DFT results

LuS2 in C2/m | r2SCAN (remark: without LO-TO splitting) | highest optical phonon frequency at Γ: 525 cm-1
InGa2Al3Sb6 in P3m1, at 2 GPa | MACE-MPA-0 (machine-learned potential) (remark: without LO-TO splitting) | highest optical phonon frequency at Γ: 304 cm-1
TiZrTaSe6 in P3m1, -0.75% biaxial strain in the (0001) plane | rVV10 (remark: without LO-TO splitting) | highest optical phonon frequency at Γ: 283 cm-1
VO in P4/nmm, +0.75% shear strain between [100] and [001] | MACE-MPA-0 (machine-learned potential) (remark: doubtful: it relaxed to a cell whose proportions differ from the given one's by over 8%; without LO-TO splitting) | highest optical phonon frequency at Γ: 296 cm-1
Ba2Ag5LaSe5S in Cm, +1% biaxial strain in the (010) plane, other dimensions held | r2SCAN (remark: without LO-TO splitting) | highest optical phonon frequency at Γ: 223 cm-1
CdLa2N2 in I4/mmm | PBEsol (remark: doubtful: two programs disagree under PBEsol; without LO-TO splitting) | highest optical phonon frequency at Γ: 412 cm-1
WRu3N4 in Cmm2 | PET-OMat-S (machine-learned potential) (remark: without LO-TO splitting) | highest optical phonon frequency at Γ: 658 cm-1
Li2MgBr4 in Cmmm | MACE-MPA-0 (machine-learned potential) (remark: without LO-TO splitting) | highest optical phonon frequency at Γ: 328 cm-1
hexagonal H4NF, at 12 GPa | PBEsol (remark: without LO-TO splitting) | highest optical phonon frequency at Γ: 3249 cm-1 [lab value: H4NF (P63mc) at ambient pressure: highest zone-centre phonon 2876 cm⁻¹ (powder, Raman spectroscopy)]
perovskite GdScO3, -3% uniaxial strain along [001], other dimensions held | MACE-MPA-0 (machine-learned potential) (remark: without LO-TO splitting) | highest optical phonon frequency at Γ: 656 cm-1 [lab value: unstrained GdScO3 (Pnma): highest zone-centre phonon 669 cm⁻¹ (single crystal, polarized Raman scattering at room temperature)]
KTaO3 in R-3 | PBEsol (remark: without LO-TO splitting) | highest optical phonon frequency at Γ: 776 cm-1 [lab value: KTaO3 (Pm-3m): highest zone-centre phonon 546 cm⁻¹ (single crystal, 300 K, hyper-Raman scattering)]
AgIn2BiI6 in R3 | AM05 (remark: without LO-TO splitting) | highest optical phonon frequency at Γ: 120 cm-1
RbBrF2 in P63/mmc | r2SCAN (remark: without LO-TO splitting) | highest optical phonon frequency at Γ: 504 cm-1
CaTi2Au3 in P4/mmm | SevenNet-0 (machine-learned potential) (remark: without LO-TO splitting) | highest optical phonon frequency at Γ: 204 cm-1
Ga4Al3NP6 in R3m | r2SCAN (remark: without LO-TO splitting) | highest optical phonon frequency at Γ: 612 cm-1
Ti6CSb in R-3 | PBEsol (remark: without LO-TO splitting) | highest optical phonon frequency at Γ: 683 cm-1